First-principles data

formula & space group & case & method & remark & result & experimental value \\
\hline
amorphous In-Ga-Zn oxide (In:Ga:Zn = 1:1:2) & - & O atom (bonded to 1 In, 2 Ga and 1 Zn; to 2 Ga and 2 Zn without the defect; 2.83 Å from the defect) at interstitial H (charge -1; as a hydroxyl; nearest metals Zn at 2.4 Å, Ga at 2.6 Å, Ga at 2.7 Å, Zn at 3.0 Å and Ga at 3.0 Å) & r2SCAN & not checked against measurements; a learned potential made the glass; metals trap two of the electrons, and in HSE06 such forms are almost never as stable as charge +1; without the cell's charged background, about 0.2 eV higher per unit of positive charge; with the core hole its sign may differ & initial-state O 1s binding energy relative to the average for oxygen in the defect-free film 0.34 eV; initial-state ΔBE(O 1s) vs. the same atom without the defect -1.02 eV & - \\
α-cristobalite SiO2(101) with 4.9 F per nm² & - & etch step F2(g) → 2 F (near the surface, with no covalent bond to it), with none of the surface's bonds parted, where F isn't free, but shares its unpaired electron with O, 2.0 Å away (the first reaction of F2 near the Si-O back bond of (*O)SiF3; once the site has reacted with 2 HF), 1.63 nm² cell & ωB97M-V//r2SCAN+rVV10 & r2SCAN+rVV10 missed its lab check on barriers; a spin crossing wasn't calculated; another bond may react more easily; its electronic state is in doubt & forward activation barrier starting from the adsorbed reactant 1.45 eV; saddle-point energy relative to the separated reactants 1.35 eV; E$_a$,rev 0.08 eV; max_(i<j) (E$_j$ − E$_i$) along the reaction path 1.45 eV & - \\
reaction of GeF$_3$-H with F⁻ in water that breaks the Ge–H bond & - & microsolvated by 3 additional waters, etchant at 1 mol L⁻¹, second alternative to the lowest-energy path found, associative mechanism & r2SCAN-D4/SMD//B3LYP-D4 & this method missed its lab check; rough, as a constrained structure stands in for a saddle; ωB97M-V's barriers for Ge and SiGe are far above those from measured etch rates & Gibbs free energy barrier at 25 °C (largest rise from the reactants or any preceding minimum) 73.9 kJ mol⁻¹ & - \\
amorphous phase of InGaZnO$_4$ (3 K/ps quench) & - & O atom (bonded to 1 In, 1 Ga and 2 Zn; 2.47 Å from the defect) at interstitial H (charge -1; as a hydroxyl; nearest metals In at 2.5 Å, Zn at 2.6 Å, In at 2.6 Å, Ga at 2.8 Å and Zn at 2.8 Å) & r2SCAN & not checked against measurements; a learned potential made the glass; it may ionize in a larger cell; metals trap two of the electrons, and in HSE06 such forms are almost never as stable as charge +1; without the cell's charged background, about 0.2 eV higher per unit of positive charge; with the core hole its sign may differ & initial-state O 1s binding energy relative to the average for oxygen in the defect-free film 0.53 eV; initial-state ΔBE(O 1s) vs. the same atom without the defect 0.15 eV & - \\
breaking of the In–As bond in the InAs model compound In(OH)$_2$(H$_2$O)-AsH$_2$ by ethanoic acid under aqueous conditions & - & 3 added explicit waters, c(etchant) = 1 mol/L, via initial addition of the new group to the metal & LC-ωPBE-D3(BJ)/SMD//B3LYP-D4 & this method missed its lab check; the vibrations don't confirm a saddle; includes the metal's uptake of water; the metal may hold too few waters & Gibbs free energy of the fourth transition state (In-As bond cleavage) relative to the separated reactants at 25 °C 11.8 kJ mol⁻¹ & - \\
AlN in the flat-layer P6_3/mmc-type hexagonal structure (planarity imposed), 8.33% of cation sites occupied by In & - & Al$_{44}$In$_4$N$_{48}$ SQS supercell, one configuration, coherent with wurtzite (0001) at -3% biaxial strain & r2SCAN+rVV10 & not checked against measurements & total energy relative to the wurtzite-structure film 731.4 meV per formula unit & - \\
non-crystalline HfO$_2$ with 6.7 surface OH groups per square nanometer & - & dichlorobis(cyclopentadienyl)hafnium adsorbed on a full inhibitor layer of butanethiol (bound by BuSH + OH* → C4H9S* + H2O; 3.3 per nm²), lateral cell area: 1.19 nm² & transition-state theory on ωB97M-V//r2SCAN+rVV10 & not checked against measurements; one patch of a glass that a learned potential made; with estimated vibrations & Arrhenius activation energy of molecular desorption at 250 °C 0.85 eV; log10 of the rate constant for non-dissociative desorption in s⁻¹ at 150 °C 7.4; log10 of the rate constant for non-dissociative desorption in s⁻¹ at 250 °C 9.4; log10 of the rate constant for non-dissociative desorption in s⁻¹ at 350 °C 10.7 & - \\
β-phase Si$_3$N$_4$(0001) covered by 6.0 OH and 6.0 NH per nm² & - & acetylacetone (enol) adsorbed, A = 1.50 nm², P = 10 Pa & transition-state theory on ωB97M-V//r2SCAN+rVV10 & not checked against measurements; the slab has a lower form & log10 of the equilibrium fractional coverage by the intact molecule at 250 °C, ignoring reactions -5.8 & - \\
clean TiN(100) surface & - & reaction Mo(PhEt)2 → C16H19Mo* + H* (by C-H scission, on the surface's metal atoms; Mo(PhEt)2 = bis(ethylbenzene)molybdenum) at a full inhibitor layer of pyridine (bound by pyridine → C5H4N* + ½ H2; 4.5 per nm²), lateral cell area: 1.78 nm² & rev-vdW-DF2//r2SCAN+rVV10 & not checked against measurements; its electronic state is in doubt; other bonds change too; the inhibitors move aside, over an unknown barrier & E$_{TS}$ − E$_{IS}$, with the adsorbed state as initial state (IS) 2.67 eV & - \\
NiSi$_2$P$_3$ & Imm2, No. 44 & a < c < b & r2SCAN & - & a-axis lattice constant 3.515 Å; b 11.080 Å; lattice parameter c 5.283 Å & a = 3.505, b = 11.071, c = 5.307 Å (X-ray diffraction, on the paper's own axes) \\
gaseous Ru(Me-amd)2(CO)2⁺ & - & doublet, cation of: dicarbonylbis(N,N'-dimethylacetamidinato)ruthenium & ωB97X-D3(BJ) & - & Hirshfeld partial charge on ruthenium 0.46 e; least positive Hirshfeld charge on one N,N'-dimethylacetamidinato ligand 0.01 e; most positive Hirshfeld charge on one N,N'-dimethylacetamidinato ligand 0.43 e; minimum Hirshfeld fragment charge of one carbonyl ligand 0.04 e; highest Hirshfeld charge on any carbonyl ligand 0.06 e; net Hirshfeld spin population at the Ru site 0.25 & - \\
dissociative ionization of gas-phase TaF$_2$Cl$_3$ by electron impact to give TaF$_2$Cl$_2$⁺ + Cl + 2e⁻ & - & - & CCSD(T)//ωB97X-D3(BJ) & not checked against measurements & reaction threshold energy from thermochemistry at 0 K 11.37 eV & - \\
gaseous IrMeF2 & - & name: difluoro(methyl)iridium & B2GP-PLYP-D3(BJ)//ωB97X-D3(BJ) & not checked against measurements & vertical ionization potential 9.93 eV; adiabatic ionisation energy 9.85 eV; vertical first electron affinity 1.91 eV; EA_adiab 2.23 eV; vertical detachment energy of the anion 2.53 eV & - \\
neutral Ni atom interacting with a neutral Xe atom in vacuum & - & lowest electronic state found, relative to the separated-atom limit & scalar-relativistic ωB97M-V & not checked against measurements & interaction energy at a separation of 0.3 Å 9212.6 eV; interaction energy at a separation of 0.35 Å 6191.9 eV; interaction energy at a separation of 0.4 Å 4350.3 eV; interaction energy at a separation of 0.45 Å 3092.3 eV; interaction energy at a separation of 0.5 Å 2204.0 eV; interaction energy at a separation of 0.6 Å 1198.1 eV & - \\
silicon (100) surface, 2×1 dimer reconstruction, with one hydrogen atom on each dimer atom & - & reaction Si-H* + Ru(EtCp)(dmpd) → Si-Ru(EtCp)* + Hdmpd (Ru(EtCp)(dmpd) = (2,4-dimethylpentadienyl)(ethylcyclopentadienyl)ruthenium), A = 1.18 nm², P = 10 Pa & transition-state theory on r2SCAN+rVV10 & this method missed its lab check on sticking probabilities; crowded by its periodic images & activation energy of the reaction from the adsorbed state, from the local Arrhenius slope at 250 °C 1.57 eV; log10 of the frequency factor for reaction of the adsorbed molecule in s⁻¹ at 250 °C 13.3; log10 of the forward rate constant from the adsorbed state (s⁻¹) at 250 °C -1.9; log10 of the rate constant of the reverse reaction in s⁻¹ at 250 °C -0.1; decadic logarithm of the reaction probability per incident molecule at 250 °C -14.6 & - \\
hcp-Ru STGB (11$\bar{2}$4)[1$\bar{1}$00] with Zn solute & - & most stable solute configuration, Γ = 1/0.65 atoms/nm² & r2SCAN & - & shortest Zn-Ru distance from the solute 2.74 Å; Bader charge of the Zn solute 0.30 e; Voronoi volume of the Zn solute 15.9 Å³ & - \\
an O vacancy holding one H in amorphous In-Ga oxide (In:Ga = 1:1) & - & charge -1, with H bonded to In at 1.73 Å, and 2.33 Å from the nearest O & r2SCAN & a learned potential made the glass; this method's wavenumbers just missed their lab check & largest harmonic wavenumber of the hydrogen vibrations 1788 cm^-1; Bader charge of H -0.36 e & - \\
lanthanum substituted for hafnium and complexed with one oxygen vacancy at the head-to-tail 90° (011) domain boundary in orthorhombic Hf$_{0.5}$Zr$_{0.5}$O$_2$ (space group Pca21) & - & a twin that exchanges b and c, by the operation (a,c,b), cations ordered in planes that alternate along a, charge +1, defect at (0, 0, 0) and (0.25, -0.25, -0.25) of the non-polar parent's cell, 3-fold O site, one defect per 75 Å² of wall, wall moving with oxygen staying in its cation tetrahedron & LDA on r2SCAN+rVV10 geometries & not checked against measurements & barrier to domain-wall motion in the defect-free reference, same wall area 0.088 eV & - \\
a free-standing (111) film of 3 cation layers cut from monoclinic (P21/c) Hf0.5Zr0.5O2 & - & Hf and Zr in alternate planes, with 4 H2O taken up on each face per 49 Å² cell & r2SCAN+rVV10 & not checked against measurements; sensitive to the arrangement of H & cation interlayer distance d_1,2, counted from the higher-vacuum-level face 2.831 Å; cation interlayer distance d_2,3, counted from the higher-vacuum-level face 2.835 Å & - \\
fcc Cu(001) / 4 atomic planes of rock-salt TiN(001) / fcc Cu(001) junction & - & bottom-to-top order, 13:10:13 commensurate interface supercell (surface cells per layer), max. strain 2.4%, layer-to-layer twist of close-packed rows 15°, then 15° & r2SCAN & this method missed its lab check; an idealized interface & work of adhesion between the TiN and the upper Cu 1.29 J/m² & - \\
reaction [In(C$_2$H$_4$NO$_2$)(H$_2$O)$_4$]²⁺ + C$_2$H$_4$NO$_2$⁻ ⇌ [In(C$_2$H$_4$NO$_2$)$_2$(H$_2$O)$_2$]⁺ + 2 H$_2$O in aqueous solution & - & ligand, in any protonation state: glycinate & PBE0-D3(BJ)/SMD//B3LYP-D4 with no outer waters & the same calculation in ωB97M-V/SMD missed its lab check; the method's mean absolute error on like measurements is 8.8 log units & decadic logarithm of the complexation constant at 25 °C 17.1 & - \\
Ta(NH)Cl$_5$ adsorbed on the N-terminated (10$\bar{1}$1) surface of ε-TaN & - & - & optB88-vdW//rev-vdW-DF2 & the same calculation in rev-vdW-DF2 missed its lab check & E$_f$ (vs. Ta(s), HCl(g), NH$_3$(g), H$_2$(g)) -9.06 eV & - \\
NH$_3$* → NH$_2$* + H* on Ir(111) precovered with 7.8 F/nm² & - & simulation cell of 1.03 nm² in the surface plane & harmonic transition-state theory on r2SCAN+rVV10//rev-vdW-DF2 & the same calculation in rev-vdW-DF2 missed its lab check on clean surfaces' barriers & log10 k$_{fwd}$ (s⁻¹) at 200 °C -8.6; log10 k$_{fwd}$ (s⁻¹) at 300 °C -4.8; log10 k$_{fwd}$ (s⁻¹) at 400 °C -2.0; log10 of the reverse rate coefficient in s⁻¹ per surface site at 300 °C, for unit coverages of the reacting species 5.1 & - \\
amorphous In-Ga-Zn oxide (In:Ga:Zn = 3:2:1) & - & Ga atom (neighbours O at 1.86, 1.89, 1.91 and 2.04 Å; H at 1.81 Å; nearest metal In at 3.04 Å; 1.81 Å from the defect) at interstitial H (charge -1; as H on metal; nearest metals Ga at 1.8 Å, In at 2.0 Å, Zn at 2.4 Å, In at 2.5 Å and Ga at 2.8 Å) & HSE06 on r2SCAN geometries & such values missed their lab check; a learned potential made the glass; usually not the lowest form at this charge; includes a lasting rearrangement of the glass & ⁷¹Ga QCC (C_Q) 18.8 MHz; asymmetry parameter of the nuclear quadrupole interaction 0.36 & - \\
AlN (aluminum nitride) & - & nitrogen vacancy, charge 0, spin 1/2, about Cs symmetry, nucleus: Al with 3 N at 1.89 to 1.93 Å, 3.12 Å from the atom with the most spin, mean of 3 alike & PBEsol on HSE06 geometries & the isotropic part lacks core polarization & ²⁷Al Fermi contact coupling A$_{iso}$ 158 MHz; axial part b of the aluminum-27 hyperfine interaction (A∥ = A$_{iso}$ + 2b) 12.4 MHz & - \\
neutral Li atom interacting with a neutral Cs atom in vacuum & - & lowest electronic state found, relative to the separated-atom limit & scalar-relativistic r2SCAN & not checked against measurements & interaction energy at a separation of 0.1 Å 10933.1 eV; interaction energy at a separation of 0.125 Å 7569.1 eV; interaction energy at a separation of 0.15 Å 5541.5 eV; interaction energy at a separation of 0.2 Å 3282.9 eV; interaction energy at a separation of 0.25 Å 2079.1 eV; interaction energy at a separation of 0.3 Å 1381.7 eV & - \\
BHOC(CH3)(CHC(CH3)(O)) adsorbed on Rh(111) & - & - & rev-vdW-DF2 & this method missed its lab check & formation energy with BH$_3$(g), H$_2$O(g), CH$_4$(g) and H$_2$(g) as reference species 1.53 eV & - \\
5-atom magnesium nucleus on the clean α-Al$_2$O$_3$(0001) surface & - & lowest-energy structure found, unreacted with the surface & PBEsol & the same calculation in r2SCAN+rVV10 missed its lab check & cluster binding energy per atom vs. separated adatoms on the surface (positive = bound) 0.40 eV; detachment energy of one atom to an isolated adatom 0.71 eV; formation energy per atom relative to the bulk metal 0.02 eV; E$_b$/n relative to isolated gas-phase atoms (positive = bound) 1.70 eV; energy required to break up into separate 3- and 2-atom clusters on the surface 0.83 eV & - \\
free-standing (100) film of 6 cation layers cut from body-centred tetragonal (P42/mnm) GaN & - & Miller indices referred to a 5.5 × 5.5 × 3.2 Å cell, 2×1 surface cell, 2 H$_2$O adsorbed per 35 Å² cell on each surface & r2SCAN+rVV10 & not checked against measurements & CN_eff (cation layer 1 from the surface, two-face average) 3.9; CN_eff (cation layer 2 from the surface, two-face average) 4.0; CN_eff (cation layer 3 from the surface, two-face average) 4.0 & - \\
gas-phase bond fission of BClBr yielding BBr + Cl & - & - & ωB97M-V//ωB97X-D3(BJ) & not checked against measurements & BDE at 0 K 3.48 eV & - \\
antipolar orthorhombic (Pbca) Hf$_{0.5}$Zr$_{0.5}$O$_2$ doped with 12.5 cat.% Nd, charge-compensated by oxygen vacancies on 3.12% of the O sites & - & unstressed, disorder represented by a single Hf$_{14}$Zr$_{14}$Nd$_4$O$_{62}$ quasirandom cell & PBEsol & not checked against measurements & smallest pseudocubic lattice constant 5.082 Å; middle pseudocubic lattice parameter 5.142 Å; max(a$_{pc}$, b$_{pc}$, c$_{pc}$) 5.270 Å & - \\
amorphous In-Ga-Zn oxide (In:Ga:Zn = 1:4:1) & - & Ga atom (bonded to 4 O at 1.81 to 1.90 Å), defect-free, quenched sample 1 & r2SCAN & such values missed their lab check; a learned potential made the glass & ⁷¹Ga QCC (C_Q) 15.5 MHz; asymmetry parameter of the nuclear quadrupole interaction 0.60 & - \\